DFT results

Calculations on MgN<sub>2</sub>Si (space group R3m, rhombohedral) with PBE+D3(BJ) (remark: doubtful: it includes the strain energy of another functional's geometry) yield a formation energy of -0.90 eV per atom.
Calculations on Ag<sub>3</sub>Ni<sub>3</sub>Sn<sub>2</sub> (space group P4mm, tetragonal) with MACE-MPA-0 (machine-learned potential) yield a volume of 16.2 Å³ per atom.
With r²SCAN, we obtain for B2 AlNi (space group Pm-3m, cubic) a volume of 11.7 Å³ per atom. Measurements on it find a volume of 11.96 Å³/atom (diffraction).
With PBE, we obtain for HfMo<sub>2</sub>N<sub>3</sub> (space group Cm, monoclinic) a calculated band gap of 0.00 eV.
With PBE, we obtain for CsF<sub>2</sub>K (space group R-3m, rhombohedral) a volume of 24.0 Å³ per atom.
With PBEsol, we obtain for a two-dimensional (2D) nanosheet of MnTe a magnetic moment of 0.71 μB per atom.
Calculations on HfZrO4 (space group P21/c) with MACE-MPA-0 (machine-learned potential) yield an energy relative to the Pc structure of 31.74 meV/atom.
With PBEsol, we obtain for epsilon-CoSi (-1.5% biaxial strain in the (001) plane) a lowest optical phonon at the zone centre (negative if imaginary) of 206.5 cm⁻¹.
With PBE, we obtain for As<sub>2</sub>Co<sub>2</sub>H<sub>2</sub>O<sub>10</sub>Pb (space group C2/m, monoclinic) a density of 5.523 g/cm³, a mean distance to the nearest neighbour of 1.626 Å, a lattice constant a of 9.074 Å, a lattice constant b of 5.991 Å, a lattice constant c of 7.676 Å and a β of the conventional cell of 113.4 °.
With MACE-MPA-0+D3(BJ) (machine-learned potential), we obtain for Ga<sub>2</sub>MgO<sub>6</sub>Si (space group P-6m2, hexagonal) a volume of 10.3 Å³ per atom.
With MACE-MPA-0 (machine-learned potential), we obtain for L12 Pt<sub>3</sub>Sn (at 5 GPa) a volume of 16.3 Å³ per atom. In the lab, Pt3Sn (Pm-3m) at ambient pressure shows a volume of 16.00 Å³/atom (diffraction).
Calculations on PtRu<sub>2</sub> (space group C2/m, monoclinic) with r²SCAN yield a lattice constant a of 9.995 Å, a lattice constant b of 2.729 Å, a lattice constant c of 6.421 Å, a density of 15.54 g/cm³, a mean distance to the nearest neighbour of 2.627 Å and a β of the conventional cell of 104.2 °.
Calculations on Sn6O (space group P-31m) with SevenNet-0 (machine-learned potential) yield a shear modulus (Hill average) of 9.46 GPa, a Young's modulus (Hill average) of 27.10 GPa, an elastic constant C11 of 79.09 GPa, an elastic constant C12 of 62.37 GPa, an elastic constant C13 of 60.68 GPa and an elastic constant C33 of 79.05 GPa.
Calculations on SrCaVO4 (space group I4mm) with PBE yield a lattice constant a of 3.782 Å, a lattice constant c of 12.45 Å, a density of 4.526 g/cm³, a mean distance to the nearest neighbour of 2.065 Å, a shortest distance from O to its first shell of neighbours of 1.891 Å and a longest distance from O to its first shell of neighbours of 2.081 Å.
Calculations on GaIn<sub>2</sub>N<sub>6</sub>Sc<sub>3</sub> (space group P3m1, trigonal) with PET-OMAD-S (machine-learned potential) yield an elastic constant C44 of 99.62 GPa, a Poisson's ratio (Hill average) of 0.253, a longitudinal speed of sound in a polycrystal of 7.317 km/s, a transverse speed of sound in a polycrystal of 4.209 km/s and an elastic Debye temperature of 619.5 K.
Calculations on VSnSe4 (space group P2/m) (-4.5% uniaxial strain along [010], other dimensions held) with rVV10 yield a mean distance to the nearest neighbour of 2.567 Å, a shortest distance from V to its first shell of neighbours of 2.524 Å and a longest distance from V to its first shell of neighbours of 2.532 Å.